Calculated properties

crystal	space group	experimental value	theory	remark	result
Pd2IrTe6	P-31m	-	r²SCAN+rVV10	-	mean atomic volume 24 A^3/atom
trigonal NaTi2CO2	P-3m1	-	r²SCAN+rVV10	-	spectral width of the transparent region above the lowest plasmon frequency 0.07 eV; hyperbolic window width ΔE 1.10 eV; chroma 25; L* colour parameter 69; a* -5; colour coordinate b* 24
tetragonal LaCuSb2	P4/nmm	-	r²SCAN+rVV10	-	magnetization M 0.0 μB per atom
titanite-type CaTiGeO5	P21/c	-	r²SCAN	-	mean atomic volume 12 A^3/atom
HgAsO3	P-31m	-	HSE06, of the electrons alone, at long wavelengths	-	Δn 0.280; optical index n 1.968
orthorhombic SbSeI	Pnma	band gap = 1.71 eV	an optimally tuned hybrid with spin-orbit coupling	-	theoretical band gap 2.0 eV
La2Lu4Pd2Ag3	I4/mmm	-	r²SCAN	the magnetic order is undecided	magnetization M 0.0 μB per atom
B27 YCu	-	-	phonons alone in r²SCAN, at 300 K	-	r2SCAN electron mean free path at 300 K 5.1 nm
hexagonal CaZnPCl	P63mc	-	r²SCAN+rVV10, for one domain at 0 K	-	magnitude of the longitudinal piezoelectric coefficient d_33 along c 8.2 pC/N
tetragonal LaAgGa	I41md	-	r²SCAN	-	E_f -0.5 eV atom⁻¹
wurtzite MgSe	-	-	r²SCAN+rVV10	-	mean atomic volume 26 A^3/atom
LiLa2O2(PO4)	C2	-	HSE06	-	theoretical band gap 6.3 eV
hexagonal SrLuPd	P-62m	-	r²SCAN	-	E_f -0.4 eV atom⁻¹
scheelite-type YVO4	-	YVO4 (I41/amd): density = 4.22 g/cm³ (298 K)	r²SCAN+rVV10	-	density 4.83 g/cm3; energy above the convex hull of competing phases 8 meV atom⁻¹; cohesion energy 6.77 eV atom⁻¹
tetragonal Na3NbS4	I-42m	-	r²SCAN with independent particles and HSE06's gap	-	high-frequency dielectric constant ε_∞ in the independent-particle approximation 4.06; constringence 10.7; polarization anisotropy of the absorption onset 0.02 eV; photovoltaic efficiency limit for an absorber thickness of 500 nm 0.7 %; linear absorption coefficient at a wavelength of 589 nm 0.00 per μm
orthorhombic SrGa2IBr5	P212121	-	r²SCAN+rVV10	-	mean atomic volume 32 A^3/atom
NaZnP	Pnma	-	r²SCAN	-	density 3.77 g/cm3; energy above the convex hull of competing phases 27 meV atom⁻¹; cohesion energy 2.50 eV atom⁻¹
triclinic Sr3OI3Br	P-1	-	r²SCAN+rVV10	-	theoretical E_g^dir 4.08 eV
CsMn2P2	I4/mmm	volume = 23.87 Å³/atom (diffraction)	r²SCAN	-	mean atomic volume 24 A^3/atom
BiAsO4	P21/m	-	r²SCAN	-	ε_∞ 4.14
orthorhombic Tl2ThSnTe4	Imma	-	r²SCAN+rVV10	-	E_f -0.8 eV atom⁻¹
rhombohedral KCON	R-3c	-	HSE06	-	theoretical E_g^dir 6.37 eV
tetragonal Ba3Zr2S7	I4/mmm	-	r²SCAN+rVV10	-	VB1–VB2 splitting at the VBM 0.22 eV; smallest vertical gap to the next band up among states near the conduction band edge 0.06 eV; smallest energy separation to the next band among states near the valence band maximum 0.01 eV; energy separation between the CBM and the opposite-spin conduction band edge 0.00 eV; absolute VBM offset between spin channels 0.00 eV; larger of the average electron and hole effective masses 1.14 m_0
monoclinic Ag2ZnSiS4	Pc	band gap = 3.28 eV (monoclinic, direct), density = 4.366 g/cm³ (monoclinic, calculated from X-ray cell)	HSE06	-	theoretical E_g^dir 3.05 eV; density 4.29 g/cm3; energy above the convex hull of competing phases -20 meV atom⁻¹